First-principles data

Compound  Symmetry  System  Theory  Remark  Volume [Å³/atom]  experiment
rhombohedral ScGe₃O₆H₃  R3m  -  MACE-MPA-0 (machine-learned potential)  -  14.1  -
L12-ordered Fe₃Pt  -  -  MEAM (force field)  -  12.6  volume = 12.97 Å³/atom (diffraction)
triclinic ordered Ir₂Te₁.₂₅S₁.₇₅  P1  +2.4% (001) biaxial strain  PET-MAD-S 1.6 (machine-learned potential)  -  19.6  -
cubic BaSrCaFeO₆  F4̄3m  -  PBEsol  -  13.2  -
tetragonal NaBeBi  P4/nmm  -  PBEsol  -  22.5  -
tetragonal Ta₃Ir₂  P4/mmm  -  PET-OMAD-S (machine-learned potential)  -  16.1  -
orthorhombic Sb₄N₆Se  Pnnm  -  PBEsol  doubtful: it relaxed to a cell whose proportions differ from the given one's by over 8%  20.6  -
tetragonal URuGa₅  P4/mmm  [001] axis strained uniaxially by +0.8%  PET-OMat-S (machine-learned potential)  -  18.3  -
orthorhombic Sr₃ZnO₄  Amm2  -  PBEsol  doubtful: two programs disagree under PBEsol  19.1  -
CSe2  R-3m  -  SevenNet-0+D3(BJ) (machine-learned potential)  -  31.0  -
face-centered cubic Rh  -  [111] axis strained uniaxially by -1.2%  PET-MAD-S 1.6 (machine-learned potential)  -  13.7  unstrained Rh (Fm-3m): volume = 13.75 Å³/atom (diffraction)
trigonal AuPdCo₆In₄  P3m1  -  r2SCAN  -  15.2  -